First-principles data

Compound, Space group, Case, experiment, Functional, Remark, Result
thallous oxide, -, 2D sheet, -, r2SCAN+D3(BJ)-ATM, -, E_vac − E_VBM 5.01 eV
IrCo3Si4, "R3, No. 146", "Ge substitutional on Si (next to 6 Co, 1 Ir and 6 Si), 25% Ge", -, PBE, -, calculated energy gap between occupied and unoccupied states 0.000 eV
TiSnO4(100) surface, "Cmmm, No. 65", 10.0 Å film, -, PBEsol, -, electron affinity 6.73 eV
Ta2NbP3(010) surface, "Amm2, No. 38", 6.6 Å film, -, PBEsol, "doubtful: the cells may differ in a second way, such as a distortion that only some of them made, so their differences needn't come from the stated change", surface energy per unit area 2.67 J/m2
ZrTa2C3(010) surface, "Immm, No. 71", 4.6 Å film, -, PBE, -, surface energy per unit area 1.71 J/m2
PbO, P4/nmm, "sheet, 3 layers", "bulk PbO (tetragonal alpha-PbO (litharge), P4/nmm): band gap = 1.8 eV (single crystal, reflectivity)", HSE06@PBE, -, calculated bandgap 2.44 eV
Ga4TeSe3, P2/m, -, -, HSEsol, -, calculated bandgap 1.24 eV
RbNaTiF6(110) surface, "F-43m, No. 216", 9.0 Å film, -, HSE06, -, electron affinity 3.64 eV
Na6AuCuO4, "Cmmm, No. 65", "neutral vacancy on the Na sublattice (site 2 of 4), 48-atom cell, from the pure elements", -, RPBE, doubtful: it includes the strain energy of another functional's geometry, formation energy 2.45 eV
Si2Ge2H, -, "sheet, with Cl for the outermost H", -, r²SCAN, -, mean distance to the closest neighbouring atom 2.291 Å; vertical distance between the top and bottom atoms 14.72 Å; nearest-neighbour distance from a substitution site to the rest of the slab 2.157 Å
TiZr3SSe7, "P3m1, No. 156", "neutral vacancy on the Zr sublattice (site 2 of 3), 36-atom cell", -, GFN1-xTB (tight binding), doubtful: it relaxed to a cell whose proportions differ from the given one's by over 8%, density of states N(E) averaged over approximately EF ± 0.4 eV 0.912 states/eV per atom
SrBiO2Br, "Cmcm, No. 63", -, volume = 20.88 Å³/atom (diffraction), SevenNet-l3i5 (machine-learned potential), -, volume 22.2 Å³/atom
ZrHfN2, P4/mmm, "(110) surface, 9.0 Å film", -, PET-OMat-S (machine-learned potential), -, surface energy per unit area 1.13 J/m2
Ti3N2(0001) surface, "R-3c, No. 167", 4.8 Å film, -, WC, doubtful: it includes the strain energy of another functional's geometry, surface energy per unit area 3.13 J/m2
Cr3MnGaAl(110) surface, "P4mm, No. 99", 8.2 Å film, -, LDA, doubtful, work function φ 4.90 eV
copper diselenide(010) surface, "Pnnm, No. 58", 9.3 Å film, -, PBE, -, mean distance to the closest neighbouring atom 2.441 Å; vertical distance between the film's topmost and bottommost nuclei 7.873 Å; closest atom–atom distance 2.406 Å
hcp elemental silver(10-10) surface, "P63/mmc, No. 194", 9.9 Å film, Ag (Fm-3m): mean surface energy = 1.14 J/m², revPBE, -, surface energy per unit area 0.75 J/m2
ZrSnS2Se2, "P3m1, No. 156", "In substitutional on Sn, 1 in 4", -, PBE+D3(BJ), doubtful, lattice constant c 11.83 Å; atomic volume change ΔΩ/Ω0 -0.341 %
stishovite (silicon dioxide), -, "(001) face, 4.0 Å film", SiO2 (amorphous): ionisation energy = 9.4 eV, PBEsol, -, E_vac − E_VBM 6.94 eV
alpha-sodium disulfide(10-10) surface, -, 17.7 Å film, -, HSE06@PBE, -, calculated minimum vertical band gap 2.342 eV
Al2PAs(11-20) surface, "R3m, No. 160", 7.9 Å film, -, PBE, -, E_vac − E_VBM 5.55 eV
AgFeAs, P4/nmm, -, -, PBEsol, doubtful, density of states N(E) averaged over approximately EF ± 0.2 eV 0.444 states/eV per atom
zinc silicate-II, -, "neutral vacancy on the Si sublattice, 28-atom cell, from the pure elements", -, PBE+D3, doubtful: it includes the strain energy of another functional's geometry, formation energy 13.90 eV
Bi3Sb3Se4Te5, "P1, No. 1", "As substitutional on Se (next to 3 Bi), 1 in 8", -, r2SCAN+D3(BJ), -, cell parameter a 4.180 Å; cell parameter along the b axis 10.46 Å; lattice constant c 11.21 Å; mean dopant–neighbour distance over the 3 closest atoms 2.804 Å; atomic volume change ΔΩ/Ω0 -1.515 %